Simulation summary

Task: estimate the SOGGA result for BaIrPb (P4/nmm).
Answer: energy of formation -0.16 eV per atom

Task: estimate the HSE06 result for Pd₂PtAuZn (Cmcm).
Answer: energy of formation -0.34 eV per atom

Q: What does HSE06 give for Cd4HgSTe4 (R3m)?
A: The energy of formation is -0.54 eV per atom.

Q: What does r2SCAN give for Fe4Ga3Si (Im-3m)?
A: The energy of formation is 0.08 eV per atom.

Task: estimate the PBEsol result for lanthanum ferrite (Imma) (remark: doubtful).
Answer: energy of formation -2.50 eV per atom
In the lab, LaFeO3 (Pnma) shows a formation enthalpy of -1374 kJ/mol (298 K).

Task: estimate the rVV10 result for Ta₃Nb₂CN₄ (P3m1).
Answer: energy of formation -0.98 eV per atom

Q: What does r2SCAN give for Mn₃Co₄Pb (P4/mmm)?
A: The energy of formation is 0.07 eV per atom.

Q: What does r2SCAN give for NbSnAs (P4/nmm)?
A: The energy of formation is -0.15 eV per atom.

Q: What does SOGGA give for Ga₅Al₂N₇ (Imm2) (ordered Imm2 structure with 29% unlike-atom pairs) (remark: doubtful: it includes the strain energy of another functional's geometry)?
A: The energy of formation is -0.85 eV per atom.

Q: What does PBEsol give for Cr₄Zn₂CN (P3̄m1)?
A: The energy of formation is -0.20 eV per atom.

Task: estimate the HSE06 result for Sr₄BiSbBr₂ (P2₁/m).
Answer: energy of formation -1.58 eV per atom

Q: What does MACE-MPA-0 (machine-learned potential) give for Cr₅Fe₃ (Cmmm)?
A: The energy of formation is 0.10 eV per atom.

Task: estimate the MACE-MPA-0 (machine-learned potential) result for ordered Sb₂SSe₀.₅Te₁.₅ (Imm2).
Answer: energy of formation 0.01 eV per atom

Q: What does LDA give for TaPt₄Se₁₀ (C2/m) (remark: doubtful: it includes the strain energy of another functional's geometry)?
A: The energy of formation is -0.36 eV per atom.

Task: estimate the HSE06 result for CdCoOS (P4/nmm) (remark: doubtful: it includes the strain energy of another functional's geometry).
Answer: energy of formation -0.86 eV per atom

Q: What does PBEsol give for AgCuHgGeTe₄ (I4̄)?
A: The energy of formation is -0.07 eV per atom.

Task: estimate the SevenNet-0 (machine-learned potential) result for Bi₂Se₂Te (I4/mmm) (remark: doubtful: it relaxed to a cell whose proportions differ from the given one's by over 8%).
Answer: energy of formation -0.13 eV per atom
Experiment gives Bi2Se2Te (R-3m) a formation enthalpy of -128 kJ/mol.

Q: What does HSE06 give for W₃Ir (Pm3̄n) (remark: doubtful: it includes the strain energy of another functional's geometry)?
A: The energy of formation is 0.02 eV per atom.

Q: What does r2SCAN give for MgSn₄Te₅ (I4/m)?
A: The energy of formation is -0.39 eV per atom.

Task: estimate the r2SCAN result for YHfFe₂CGe₂ (Cm).
Answer: energy of formation -0.46 eV per atom

Task: estimate the WC result for WGaBr₆ (F4̄3m).
Answer: energy of formation -0.67 eV per atom

Task: estimate the HSE06 result for InAlTe2 (Cm).
Answer: energy of formation -0.46 eV per atom

Task: estimate the PBEsol result for Li₉NTe₃ (Pm3̄m).
Answer: energy of formation -0.84 eV per atom

Q: What does PBEsol give for VFe₃ (Pm3̄m) (remark: doubtful)?
A: The energy of formation is -0.11 eV per atom.

Q: What does PET-OMAD-S (machine-learned potential) give for In₅GaP₅As (P3m1)?
A: The energy of formation is -0.21 eV per atom.

Q: What does HSE06 give for ScBiIn₂O₆ (P6̄m2)?
A: The energy of formation is -1.93 eV per atom.

Task: estimate the PBEsol result for MgZn3O4 (Cm).
Answer: energy of formation -1.80 eV per atom

Task: estimate the r2SCAN result for Cs₃CuGe₄ (Pmmn).
Answer: energy of formation -0.26 eV per atom

Q: What does HSE06 give for Mg2IrO4 (P2/m)?
A: The energy of formation is -1.68 eV per atom.

Q: What does PET-OMat-S (machine-learned potential) give for ordered HgSn₀.₅Si₀.₅As₂ (I4̄2m)?
A: The energy of formation is 0.04 eV per atom.

Q: What does rVV10 give for C₁₀H₅ClF₂P₂OS (P1̄)?
A: The energy of formation is -0.24 eV per atom.

Q: What does SCAN+rVV10 give for V₂Re₂Mo₃ (C2/m)?
A: The energy of formation is -0.21 eV per atom.